Computed values

- LuIn(BO3)2 in R-3, neutral O vacancy: r²SCAN net moment change per monovacancy (ΔM_vac) 0.00 μB
- Ti3GeO8 in P4122, no. 91: an optimally tuned hybrid with spin-orbit coupling calculated bandgap 4.5 eV
- RbLa4InTe4 (rubidium lanthanum indium telluride) in P2/m, no. 10: GGA-PBEsol E_form -1.3 eV per atom
- Li-Sc-Rh-Ga compound LiScRh4Ga2 in R-3m, no. 166, (0001) face: r²SCAN work function φ 3.3 eV
- HfZr2C3 (hafnium zirconium carbide) in P-3m1, no. 164: r²SCAN modulus of rigidity (G) 179 GPa, Young's modulus 428 GPa
- Pt13Ag2Au3B2 (platinum silver gold boride) in P31m, no. 157: r²SCAN modulus of rigidity (G) 47 GPa, Young's modulus 132 GPa
- Zr4SnB2N2 in P63mc, no. 186, species: N2: r²SCAN average N2 desorption energy for complete release 7.32 eV per molecule, total mass fraction releasable as N2 5.3 %
- Ba15PbThSn15O48 in P1, no. 1: B3LYP E_form -2.3 eV per atom
- SrBeGeO4 in P63, no. 173: HSE calculated bandgap 5.9 eV
- chalcopyrite zinc tin arsenide: HSE calculated bandgap 0.8 eV [observed: band gap 0.7 eV (polycrystal, thermal gap from Arrhenius slope of high-temperature conductivity)]
- Cs2SrI4 (cesium strontium iodide) in Pbca, no. 61: r²SCAN net magnetic moment μ 0.0 μB per atom
- B25C6N25 in Pm: HSE calculated lowest direct bandgap 0.55 eV, theoretical density 1.90 g/cm^3, E_compound − E_competing phases 28 meV atom⁻¹
- Ba4NiO5 (barium nickel oxide) in Immm, no. 71, (001) face: r²SCAN r2SCAN molecular adsorption energy of H2 -0.09 eV
- CuMg2AlS4 in Pmn21, Ni on Cu's site: the study of a defect (r2SCAN, along one configuration coordinate) RT width of the acceptor PL band 0.32 eV, defect electron-phonon coupling strength (Huang-Rhys S) 6.7
- Ni6Cu3Ga2Si in P-3m1, (0001) surface, slab: large: r²SCAN DFT-r2SCAN adsorption energy of atomic carbon 4.64 eV, r2SCAN-calculated adsorption energy E_ads for CH3 0.54 eV, ΔE(C*) − ΔE(CH3*) computed with r2SCAN 4.10 eV
- Cs3BiV2O8 (cesium bismuth vanadium oxide) in P-3m1, no. 164: r²SCAN net magnetic moment μ 0.0 μB per atom